tetragonal Ge₂La₂NSc₂ in I4/mmm by r²SCAN -> lattice constant a 4.401 Å, lattice constant c 16.01 Å, density 5.644 g/cm³, mean distance to the nearest neighbour 2.555 Å
chalcostibite copper antimony disulphide in Pnma, (001) in-plane biaxial strain of -2.4% by HSE -> lattice constant a 5.922 Å, lattice constant b 3.715 Å, lattice constant c 14.87 Å, density 5.063 g/cm³, mean distance to the nearest neighbour 2.334 Å, shortest distance from Cu to its first shell of neighbours 2.299 Å; vs experimental value: CuSbS2 (Pnma): a = 6.016, b = 3.797, c = 14.499 Å (diffraction, on the paper's own axes); unstrained CuSbS2 (chalcostibite, Pnma): density = 4.95 g/cm³ (natural mineral)
Zr5Te in Cmmm, at 8 GPa by GGA-PBEsol -> lattice constant a 4.681 Å, lattice constant b 13.80 Å, lattice constant c 3.750 Å, density 8.002 g/cm³, mean distance to the nearest neighbour 2.950 Å, mean distance from the Zr site to its 12 nearest neighbours 3.083 Å
tetragonal Ag₂KO₄V in I4̄2m by HSE -> lattice constant a 5.822 Å, lattice constant c 7.470 Å, density 4.850 g/cm³, mean distance to the nearest neighbour 2.014 Å
rhombohedral Mg₄S₅Se₃Zn₄ in R3m by r²SCAN -> lattice constant a 3.973 Å, lattice constant c 78.38 Å, density 3.515 g/cm³, mean distance to the nearest neighbour 2.402 Å
anti-CdI2-type dititanium monoxide, uniaxial [11̄00] strain of +1% by r²SCAN -> lattice constant a 2.973 Å, lattice constant c 4.798 Å, density 5.082 g/cm³, mean distance to the nearest neighbour 2.137 Å, shortest distance from Ti to its first shell of neighbours 2.137 Å, longest distance from Ti to its first shell of neighbours 2.150 Å; vs experimental value: unstrained Ti2O (hexagonal, P-3m1): a = 2.959, c = 4.845 Å, density = 5 g/cm³ (X-ray density)
trigonal C₄Mo₂SiTi in P3m1 by r²SCAN -> lattice constant a 3.313 Å, lattice constant c 10.34 Å, density 5.336 g/cm³, mean distance to the nearest neighbour 1.977 Å
hexagonal AlNbNi₂ in P6₃/mmc by r²SCAN -> lattice constant a 4.019 Å, lattice constant c 7.669 Å, density 7.348 g/cm³, mean distance to the nearest neighbour 2.451 Å